First-principles data

Mg1 O6 Pb1 Ti2 in I4mm was studied in MACE-MPA-0 (machine-learned potential) (remark: without LO-TO splitting), where its highest-frequency Γ mode without LO–TO splitting equals 817 cm^-1.

TaMo3C4 in Pm-3m was studied in GGA-PBE, where its DOS near E<sub>F</sub> (about ±0.2 eV) equals 0.555 states/eV per atom, its polycrystalline shear modulus in the Voigt-Reuss-Hill approximation equals 171.2 GPa, its Young's modulus (Voigt–Reuss–Hill average) equals 438.3 GPa, its single-crystal elastic constant C11 equals 663.0 GPa, its single-crystal elastic constant C12 equals 166.4 GPa and its single-crystal elastic constant C44 equals 133.0 GPa.

Within r²SCAN, C12 Hg1 Li1 in P6/mmm (remark: doubtful: it relaxed to a cell whose proportions differ from the given one's by over 8%) is found to have an E<sub>form</sub> of -0.09 eV/atom.

Within GGA-PBE, Al1 O4 Pt2 in Fd-3m is found to have a density ρ of 9.583 g/cc, a mean nearest-neighbour distance of 1.941 Å, a cell parameter a of 8.737 Å and a mean distance between the platinum site and the 6 closest atoms of 2.221 Å.

Within GGA-PBE, Hf1 O6 Sr2 Ti1 in Amm2 is found to have an E<sub>form</sub> of -3.22 eV/atom.

Pt2 Rh1 in P-3m1 ((0001)-plane biaxial strain: +2.25%, cell clamped out of plane) was studied in revPBE, where its DOS near E<sub>F</sub> (about ±0.2 eV) equals 2.001 states/eV per atom and its mean Fermi speed equals 3.365 10⁵ m/s.

ilmenite-type MgGeO3 in R-3 was studied in r²SCAN, where its average electron effective mass equals 0.36 m_e.

Co1 Li2 Mn3 O8 in R3m was studied in PBE+U, where its magnetic moment equals 0.43 μB/atom.

Ba1 Ca1 Hf2 O6 in P4/mmm (at 10 gigapascals) was studied in LAK, where its calculated smallest valence-to-conduction band gap at the same k-point equals 4.850 eV.

Ge1 N4 Si2 in Pm ((100) biaxial strain, ε = -1.6%) was studied in GGA-PBE, where its average electron effective mass equals 0.41 m_e.

Measurements on HgTe (F-43m) find a shear modulus of 14.7 GPa, a Young's modulus of 39.4 GPa (290 K, Hill average from single-crystal stiffnesses), a C11 of 54.8 GPa (zincblende, 290 K), a C12 of 36.76 GPa (single crystal, 290 K, ultrasonic), a C44 of 21.16 GPa (single crystal, 290 K, ultrasonic) and a Poisson's ratio of 0.35 (290 K, Hill average from single-crystal stiffnesses). HgTe in F-43m was studied in WC, where its polycrystalline shear modulus in the Voigt-Reuss-Hill approximation equals 13.69 GPa, its Young's modulus (Voigt–Reuss–Hill average) equals 37.06 GPa, its single-crystal elastic constant C11 equals 52.21 GPa, its single-crystal elastic constant C12 equals 37.01 GPa, its single-crystal elastic constant C44 equals 20.30 GPa and its ν (Hill average) equals 0.353.

Measurements on unstrained BN (hexagonal (α-BN), P63/mmc) find a band gap of 6.0 eV (approximate). w-BN ((0001)-plane biaxial strain: +1.5%, cell clamped out of plane) was studied in HSE06@PBE, where its calculated band gap equals 6.71 eV.

Ga8 S3 Se5 in P3m1 ((0001) biaxial strain, ε = -4.5%) was studied in HSE06@PBE, where its calculated smallest valence-to-conduction band gap at the same k-point equals 2.854 eV.

Within r²SCAN, Co1 O4 Rh1 Zn1 in P4<sub>1</sub>22 is found to have a largest local magnetic moment (spin contribution) of 2.770 Bohr magnetons.

Within GGA-PBE, Cd1 Fe1 Se1 Te1 in R3m (remark: not the ground state) is found to have a magnetic moment of 0.98 μB/atom.

Pb1 Se1 Te1 Zn1 in R3m was studied in GGA-PBE, where its E<sub>form</sub> equals -0.36 eV/atom.

Within GGA-PBEsol, a 2D sheet of Mo2 Re1 S5 Se1 is found to have a cell parameter a of 3.143 Å, a lattice parameter b of 16.66 Å, a mean nearest-neighbour distance of 2.384 Å, a thickness between the outermost atoms of 3.238 Å, a shortest Re–neighbor distance in the first coordination shell of 2.346 Å and a distance from Re to its farthest first-shell neighbor of 2.521 Å.

Within mBJ, Al1 Bi2 Fe1 O6 in R3 (uniaxial strain ∥ [0001]: +1.5%) (remark: not the ground state) is found to have a calculated band gap of 2.23 eV.

C1 N2 Ta3 in Amm2 was studied in GGA-PBEsol, where its cell parameter a equals 2.912 Å, its lattice parameter b equals 9.153 Å, its c lattice constant equals 5.170 Å, its density ρ equals 14.05 g/cc, its mean nearest-neighbour distance equals 2.087 Å and its shortest Ta–neighbor distance in the first coordination shell equals 2.037 Å.

Within PW91, Mo3Te in Fm-3m is found to have an E<sub>form</sub> of 0.48 eV/atom.

Within r²SCAN, Cu1 Fe1 Ni4 O8 in F-43m is found to have a magnetic moment of 0.07 μB/atom.

Au6 Pd1 Pt1 in P4/mmm ((001) biaxial strain, ε = -1.2%) was studied in GGA-PBE, where its volume equals 17.2 Å³ per atom.

Within PET-OMat-S (machine-learned potential), Co1 Nb1 Si2 Ti1 in I-4m2 is found to have an E<sub>form</sub> of -0.38 eV/atom.

TaNbP2 in R-3m (on the lattice of TaNbAs2) was studied in GGA-PBEsol (remark: doubtful), where its mean Fermi speed equals 5.162 10⁵ m/s.

Experiment gives O5 Ta2 (Pmmm) a volume of 12.73 Å³/atom (diffraction). Within GGA-PBEsol, O5 Ta2 in I4/mmm is found to have a volume of 18.6 Å³ per atom.

Hf2 N4 Nb1 Zr1 in Cmmm (uniaxial strain ∥ [010]: -2.4%) was studied in GGA-PBE, where its DOS near E<sub>F</sub> (about ±0.2 eV) equals 0.361 states/eV per atom, its ΔE vs. the undeformed cell equals 12.40 meV per atom and its uniaxial normal stress (compression negative) equals -15.23 GPa.

Within RPBE, B1 KI is found to have a hole effective mass (harmonic mean over directions) of 1.341 m_e.

Within GGA-PBEsol, Ba2BiTaO6 in C2/m is found to have a volume of 15.7 Å³ per atom.

Ge4SSe3 in Cm was studied in rev-vdW-DF2, where its volume equals 22.8 Å³ per atom.

Cu3 O12 Ti4 Y1 in Im-3 (uniaxial strain ∥ [111]: +1.6%) was studied in GGA-PBE (remark: doubtful: the average over energy may be far from the value at the Fermi level itself, and can even change the other way), where its spin polarization near E<sub>F</sub> equals -73.99 %.

Zr9CoNi6In14 in Fm-3m was studied in GGA-PBE, where its cell parameter a equals 13.39 Å.

Experimentally, unstrained Al1 Si2 Y2 (Immm) has a volume of 20.17 Å³/atom (diffraction). Within GGA-PBEsol, Al1 Si2 Y2 in Immm ((001) biaxial strain, ε = +0.75%) is found to have a volume of 20.1 Å³ per atom.